MACE-MPA-0 (machine-learned potential) gives AuBiOS (Cmme, orthorhombic) an atomic volume of 19 Å3/atom.
PET-OMat-S (machine-learned potential) predicts that Zr2Ti2W3N7 (R3m) has a lowest q = 0 optical phonon frequency ν_opt (minus sign if imaginary) of 62.41 1/cm.
CAM-B3LYP predicts that CaFeSb2O6 (R3, rhombohedral) (lattice fixed to that of CaFeBi2O6) has a lowest photon energy hν with α ≥ 10 μm⁻¹ of 5.693 eV, an optical reflectance for 589 nm light of 10.43 %, an optical constant n at 589 nm of 1.954, a k at 589 nm of 0.000, an optical constant n at 193 nm of 2.342 and a k at 193 nm of 0.333.
DFT (PBEsol) gives ThCuNO (P4/nmm) (remark: doubtful: the gap is so narrow that the bands may be inverted) a me* of 0.22 mₑ.
DFT (PBEsol) predicts that Ni3Au3Ga2 (Pmmm, orthorhombic) has a lowest q = 0 optical phonon frequency ν_opt (minus sign if imaginary) of 52.81 1/cm.
r2SCAN meta-GGA gives Mg2C (Fm-3m) (-0.75% biaxial strain in the (001) plane) (remark: doubtful) a me* of 0.27 mₑ.
DFT (PBEsol) predicts that Rb3ClBr2 (P-3m1, trigonal) (remark: without LO-TO splitting) has a maximum zone-center phonon frequency (no LO-TO splitting) of 134 1/cm.
HSE06 hybrid DFT predicts that Ti3Sn (Cmcm, orthorhombic) (-1.5% equibiaxial strain in (001)) has a calculated band gap of 0.0 eV.
DFT (PBEsol) gives Fe2KSe2 (I4/mmm, tetragonal) a calculated density of 5.166 g/cm³, an average nearest-neighbor distance ⟨dNN⟩ of 2.619 Å, an a of 3.680 Å, a cell parameter along the c axis of 14.65 Å and an average of the 12 shortest interatomic distances from the K site of 3.437 Å.
DFT (PBEsol) predicts that zinc metasilicate (ZnSiO3) (R-3c, rhombohedral) has an atomic volume of 8 Å3/atom. As measured, ZnSiO3 (C2/c) has a volume of 11.05 Å³/atom (diffraction).
r2SCAN+SOC predicts that PdAu2Zn2 (R-3m, rhombohedral) has a near-Fermi-level density of states (DOS, window half-width ≈ 0.2 eV) of 0.218 states/eV per atom.
r2SCAN meta-GGA predicts that CaPO3 (R-3, rhombohedral) has a me* of 0.44 mₑ.
r2SCAN meta-GGA predicts that CaB2Se4 (Cccm, orthorhombic) has an atomic volume of 21 Å3/atom.
DFT (PBEsol) predicts that Hg2Be3S4Se (I-4m2, tetragonal) (remark: without LO-TO splitting) has a maximum zone-center phonon frequency (no LO-TO splitting) of 580 1/cm.
r2SCAN-L gives CoRu2Au (P4/mmm, tetragonal) (remark: doubtful) an E_f of 0.3 eV/atom.
DD-PBE0 gives C5H3Cl2N (Fmm2, orthorhombic) a calculated band gap of 6.4 eV.
DFT (PBEsol) predicts that Cu4ZrSnS6 (Cm, monoclinic) has an atomic volume of 19 Å3/atom.
rVV10 gives TaNbPdSe6 (Cm, monoclinic) (lattice fixed to that of TaNbPdS6) a near-Fermi-level density of states (DOS, window half-width ≈ 0.2 eV) of 0.215 states/eV per atom.
r2SCAN meta-GGA gives Hf2Pb2C (R-3m, rhombohedral) an atomic volume of 21 Å3/atom.
rigid-ion Morse (force field) predicts that MgAl2TiO6 (P-3m1, trigonal) has a single-crystal elastic constant C44 of 72.32 GPa and a νH of 0.270.
OFR2 gives C3H3BrO2 (Cmc21) (at 4 GPa) (remark: doubtful) a me* of 2.73 mₑ.
DFT (PBEsol) gives CaAgTeF (P4/nmm) (+0.5% uniaxial strain along [001]) a me* of 0.21 mₑ.
HSE06+D3 predicts that Ga4TeS3 (Pm, monoclinic) (+3.38% shear, axes [100] and [010]) has a calculated band gap of 2.0 eV.
r2SCAN meta-GGA predicts that Ga2AlB2P5 (R3m, rhombohedral) has a calculated density of 3.394 g/cm³, an average nearest-neighbor distance ⟨dNN⟩ of 2.137 Å, an a of 3.604 Å, a cell parameter along the c axis of 89.48 Å and a first-shell ⟨d⟩ at the P site of 2.212 Å.
PET-OMAD-S (machine-learned potential) gives Zn2Al2S2Se3 (P-3m1, trigonal) (remark: doubtful: it includes the strain energy of another functional's geometry) an E_f of -0.7 eV/atom.
r2SCAN+D3(BJ)+SOC predicts that Li2LaSbTe3S (Pm, monoclinic) has a directionally averaged hole effective mass (harmonic mean) of 0.324 mₑ.
WC predicts that tetragonal zirconium(IV) oxide (+1.5% shear, axes [001] and [110]) (remark: doubtful) has a directionally averaged hole effective mass (harmonic mean) of 1.583 mₑ.
DD-RSH-CAM predicts that B2CSe (I-42d, tetragonal) has a calculated band gap of 1.7 eV.
BLYP predicts that HfAgSi2 (P4/nmm, tetragonal) has an atomic volume of 18 Å3/atom.
DFT (PBEsol) predicts that a free-standing 2D crystal of Ge2SeTe (remark: doubtful) has a CBM depth below vacuum of 3.6 eV.
vdW-DF3-opt1 gives Ru3CoAl4 (I4/mmm, tetragonal) (+0.5% equibiaxial strain in (110)) a near-Fermi-level density of states (DOS, window half-width ≈ 0.2 eV) of 0.667 states/eV per atom.
HSE06 hybrid DFT predicts that In3GaPAs3 (Cm, monoclinic) (-1% equibiaxial strain in (001)) has a calculated band gap of 0.7 eV.